Simulation summary

HgCl [I4/mmm] by r2SCAN+D3(BJ) → volume 27.2 Å³ per atom [lab value: volume = 27.35 Å³/atom (diffraction)]
TiSiN2O [Cm] by PBE → formation energy -1.64 eV per atom
BaSrZr2O6 [Amm2], +3.38% shear strain between [100] and [010] by PBEsol → energy relative to the unstrained cell 4.002 meV/atom, shear stress 2.629 GPa
MgSnO2 [Imma] by r2SCAN+rVV10 → hole mass (harmonic mean over directions) 0.443 m_e
rock-salt LiBr [Fm-3m] by PBE → elastic Debye temperature 276.7 K [lab value: Debye temperature = 248 K (from elastic constants)]
CoRhAs [P-62m], at 6 GPa by PBEsol → change in volume -2.718 %
CuGaO2 (copper(I) gallium oxide) [R3m], at 1.5 GPa by PBE+D3 → volume 12.2 Å³ per atom [lab value: CuGaO2 (R-3m) at ambient pressure: volume = 11.32 Å³/atom (diffraction)]
Cr2In [I4/mmm] by LAK → formation energy 0.67 eV per atom
ordered ScAl0.5Ga0.5O3 [Cm], +1.2% biaxial strain in the (010) plane by PBE (remark: doubtful) → hole mass (harmonic mean over directions) 2.513 m_e
KGaHg2 [F-43m], on the lattice of KIn2Ga by PBEsol (remark: without LO-TO splitting) → highest zone-center phonon frequency 156 cm⁻¹
w-boron nitride, +1% uniaxial strain along [0001] by PBE+D3(BJ) → volume 5.9 Å³ per atom [lab value: unstrained BN (F-43m): volume = 5.91 Å³/atom (diffraction)]
ordered YGa0.5Al0.5N2 [Cmmm] by TPSS (remark: doubtful: it includes the strain energy of another functional's geometry) → energy relative to the P2/m order 109.1 meV/atom
ordered Cd1.5Zn1.5CS [Cmm2] by PET-MAD-S 1.6 (machine-learned potential) → formation energy 0.21 eV per atom
Sr3Hf2O7 [I4/mmm], on the lattice of Sr3Ru2O7 by r2SCAN → calculated band gap 4.44 eV
Pr2CdTiO6 [Fm-3m], on the lattice of Pr2CoTiO6 by PBEsol (remark: doubtful) → density of states at the Fermi level 2.216 states/eV per atom, spin polarisation near the Fermi level 97.15 %
TiO2 (titanium(IV) oxide) [P42/mnm], on the lattice of SnO2 by PBE → bulk modulus 61 GPa [lab value: unstrained TiO2 (rutile, P42/mnm): bulk modulus = 215.5 GPa (adiabatic, ultrasonic)]
Fe3Co2Mn [P4/mmm] by PET-OMat-S (machine-learned potential) → formation energy 0.00 eV per atom
PbZnSSe [P3m1] by PET-MAD-S 1.6 (machine-learned potential) → lowest optical phonon at the zone centre (negative if imaginary) -33.92 cm⁻¹
ordered Ga0.25Al0.75N [P-43m] by r2SCAN → calculated band gap 4.00 eV [lab value: Ga0.25Al0.75N (alloy, wurtzite, P63mc): band gap = 5.25 eV (film, 300 K, deep-UV photoluminescence)]
Hf4PtZn [C2/m] by LDA → volume 18.3 Å³ per atom
ordered Si0.5Ge0.5 [P63/mmc], -2.4% uniaxial strain along [11-20] by GFN1-xTB (tight binding) (remark: without LO-TO splitting) → highest zone-center phonon frequency 390 cm⁻¹ [lab value: Si0.5Ge0.5 (diamond-type random alloy, Fd-3m): highest zone-centre phonon = 490 cm⁻¹ (film, 300 K, Raman scattering)]
NbRuCo2 [P4/mmm] by PBEsol → resistivity times mean free path, ρλ (in the basal plane) 6.792 10⁻¹⁶ Ω m², resistivity times mean free path, ρλ (along c) 5.686 10⁻¹⁶ Ω m²
MnFe2Pd3Ni6 [Pmm2], +2.4% biaxial strain in the (001) plane, other dimensions held by vdW-DF-C09 → density of states within about 0.4 eV of the Fermi level 0.835 states/eV per atom, spin polarisation near the Fermi level -45.80 %, largest spin moment on one atom 3.460 μB
anhydrite (anhydrous calcium sulfate) by HSE06@PBE → calculated band gap 8.11 eV
BiSb3Se2Te4 [R3m] by PBE+D3(BJ) → lattice constant a 4.219 Å, lattice constant c 58.62 Å, density 6.849 g/cm³, mean distance to the nearest neighbour 2.988 Å
V6PN2 [P-31m], +4.5% shear strain between [11-20] and [1-100] by PBE → density of states within about 0.2 eV of the Fermi level 0.735 states/eV per atom
InAl2N3 [Cm] by PBE0@PBE → calculated smallest direct gap 3.468 eV
HfO2 [P42/nmc] by HSE06@PBE → calculated band gap 6.50 eV [lab value: HfO2 (amorphous): band gap = 5.7 eV (electron energy loss spectroscopy)]
cubic LaAlO3 [Pm-3m] by PBE0 → calculated smallest direct gap 5.799 eV [lab value: LaAlO3 (perovskite, R-3c): band gap = 5.6 eV]
ordered Ta0.75Nb0.25S1.75Se0.25 [P3m1], +1.5% biaxial strain in the (0001) plane by r2SCAN+SOC (remark: doubtful) → density of states within about 0.4 eV of the Fermi level 0.627 states/eV per atom
NbW3S4Se4 [P3m1] by GFN1-xTB (tight binding) → volume 17.7 Å³ per atom
SrGa2 (strontium digallide) [P6/mmm], -3% uniaxial strain along [1-100] by SCAN (remark: doubtful) → energy relative to the unstrained cell 9.499 meV/atom